silicon carbide in P3m1, #156 (-2.4% biaxial strain parallel to (10-10)) was studied in HSE06@PBE, where its calculated VBM–CBM gap equals 2.5 eV. As measured, unstrained SiC (α, P63mc) has a band gap of 3.02 eV (indirect).
2H-SSeW was studied in LDA+SOC, where its calculated VBM–CBM gap equals 0.7 eV. As measured, SSeW (P3m1) has an optical gap of 1.9 eV (film, 1 layer, 0 K, photoluminescence).
Within hybrid DFT (HSE06), TiOF2 in P4/mmm (at 1.5 GPa) is found to have a calculated VBM–CBM gap of 3.8 eV. Experiment gives TiOF2 (cubic, Pm-3m) at ambient pressure a band gap of 2.97 eV (powder, UV-Vis diffuse reflectance).
Within rev-vdW-DF2, HfIr3Rh3As4 in Amm2 (+2% biaxial strain in the (100) plane, other dimensions held) is found to have a calculated VBM–CBM gap of 0.0 eV.
TiSSe in C2/m (on the lattice of HfSSe) was studied in optB86b-vdW (remark: doubtful: the gap is so narrow that the bands may be crossed or inverted), where its calculated VBM–CBM gap equals 0.1 eV.
Within HSE06@PBE, BiO6Pb2Ta in R-3, #148 (+2% uniaxial deformation along [11-20]) is found to have a calculated VBM–CBM gap of 2.9 eV.
Within DFT (r2SCAN), Pb3SSn3Te5 in Pmmm, #47 (remark: doubtful: the gap is so narrow that the bands may be crossed or inverted) is found to have a calculated VBM–CBM gap of 0.0 eV.
Within GW (G0W0 from PBE), O7Sc2Ti2 in C2/m, #12 is found to have a calculated VBM–CBM gap of 5.7 eV.
In2N6ScY3 in Pmmm, #47 (+3% biaxial strain parallel to (001)) was studied in hybrid DFT (HSE06), where its calculated VBM–CBM gap equals 1.1 eV.
Within B3LYP, Cd3Se2Te in P3m1 (+3% biaxial strain in the (0001) plane, other dimensions held) is found to have a calculated VBM–CBM gap of 1.1 eV.
A sheet of Ba2GeSnTe4 was studied in DFT-PBE, where its calculated VBM–CBM gap equals 0.4 eV.
Within DFT (r2SCAN), NiRuSi4 in R-3m, #166 (pressurized to 10 GPa) is found to have a calculated VBM–CBM gap of 0.0 eV.
SnO2 in P42/nmc was studied in DFT (LDA), where its calculated VBM–CBM gap equals 0.7 eV. In experiments on SnO2 (P42/mnm), the band gap is 3.6 eV (bulk).
Within DFT-PBEsol, CaClNSr in R3m, #160 (ε_biax = +3.6% in the (0001) plane, all other strains zero) is found to have a calculated VBM–CBM gap of 2.2 eV.
Li2HOCl in Pnma was studied in DFT-PBEsol, where its calculated VBM–CBM gap equals 5.2 eV.
Ba6GeN2Te in P-6m2 (+1% biaxial strain in the (0001) plane) was studied in DFT-PBE (remark: doubtful: the k-points may have missed a band edge, or a crossing of bands), where its calculated VBM–CBM gap equals 0.2 eV.
CdSe2Zn in P3m1, #156 was studied in HSE06@PBE, where its calculated VBM–CBM gap equals 1.4 eV. Experiment gives CdSe2Zn (alloy, F-43m) a band gap of 2.1 eV (experimental value quoted from Adachi's 2009 compilation).
CHfN2Ti2 in Immm, #71 (pressurized to 16 GPa) was studied in vdW-DF-C09, where its calculated VBM–CBM gap equals 0.0 eV.
InGa5N6 in Cm (+2% uniaxial strain along [001]) was studied in HSE06@PBE, where its calculated VBM–CBM gap equals 2.2 eV.
Within RPBE, InN4Y3 in R-3m, #166 (+2.4% biaxial strain parallel to (0001)) is found to have a calculated VBM–CBM gap of 1.0 eV.
Within DFT (r2SCAN), GeSi5 in Cm, #8 (+1.2% biaxial strain parallel to (001)) is found to have a calculated VBM–CBM gap of 0.6 eV.
Al2BGaN4 in P3m1, #156 was studied in hybrid DFT (HSE06), where its calculated VBM–CBM gap equals 4.6 eV.
A sheet of tantalum disulfide (in-plane εxx = εyy = -1%) was studied in DFT (LDA), where its calculated VBM–CBM gap equals 0.0 eV.
HfNiSi in F-43m, #216 was studied in hybrid DFT (HSE06), where its calculated VBM–CBM gap equals 0.8 eV.